First-principles data

Compound, Symmetry, expt., Functional, Remark, Result
antifluorite Li2Se, -, volume = 18.05 Å³/atom (diffraction), "PET-MAD (a learned potential that was trained on r²SCAN), at its own relaxed structure and not DFT's", -, volume 18 Å³ per atom
Cu2CaBa2Tl2O8, "I4/mmm, tetragonal", -, rVV10, -, net magnetization 0.0 μB/atom
α-Li2O, -, C44 = 67 GPa, r²SCANh, -, elastic constant C33 223 GPa; elastic constant C44 65.4 GPa; elastic constant C66 65.4 GPa
Pb, "Fm-3m, cubic", "shear modulus = 5.59 GPa (cast), Young's modulus = 16 GPa, Poisson's ratio = 0.44 (polycrystal, 295 K), C11 = 48.3 GPa (fcc, single crystal, 298 K), C12 = 39 GPa (single crystal, 300 K)", OFR2, -, isotropic modulus of rigidity 11.7 GPa; polycrystalline elastic modulus E 32.6 GPa; aggregate Poisson's ratio 0.391; elastic constant C11 57.5 GPa; elastic constant C12 46.1 GPa; elastic constant C13 46.1 GPa
β-AgI, -, "formation enthalpy = -62 kJ/mol, or -0.32 eV per atom (at 298 K, from a thermochemical table)", HSE06 hybrid DFT, -, formation energy -0.4 eV/atom
Heusler Rh2MnGe, Fm-3m, saturation moment per atom = 1.16 μB (L2_1 Heusler), AM05, in its own antiferromagnetic order, net magnetization 0.0 μB/atom
Be, P63/mmc, "shear modulus = 145 GPa (298 K), Young's modulus = 303 GPa (298 K), Poisson's ratio = 0.032 (polycrystal, 295 K), C11 = 292.3 GPa (hcp, single crystal, 298 K), C12 = 26.7 GPa (hcp, single crystal, 298 K), C13 = 14 GPa (single crystal, 300 K)", revPBE+D3, -, isotropic modulus of rigidity 190 GPa; polycrystalline elastic modulus E 393 GPa; aggregate Poisson's ratio 0.0328; elastic constant C11 371 GPa; elastic constant C12 32.6 GPa; elastic constant C13 -1.3 GPa
MnPSe3, "R-3, rhombohedral", "optical gap = 2.27 eV (at an unstated temperature, by optical absorption)", revPBE, it relaxed far from the starting structure, calculated bandgap 1.2 eV
rocksalt TiN, "Fm-3m, cubic", a = 4.238 Å (rocksalt), rev-vdW-DF2, -, length of lattice vector a 4.227 Å
CrPdO2 delafossite, -, -, r2SCAN meta-GGA, -, elastic constant C33 544 GPa; elastic constant C44 47.9 GPa; elastic constant C66 75.0 GPa
Heusler Ni2VSn, Fm-3m, volume = 13.74 Å³/atom (diffraction), DFT-LDA, -, volume 13 Å³ per atom
post-perovskite IrCaO3, -, -, revPBE, -, spin magnetic moment of Ir 0.37 μ_B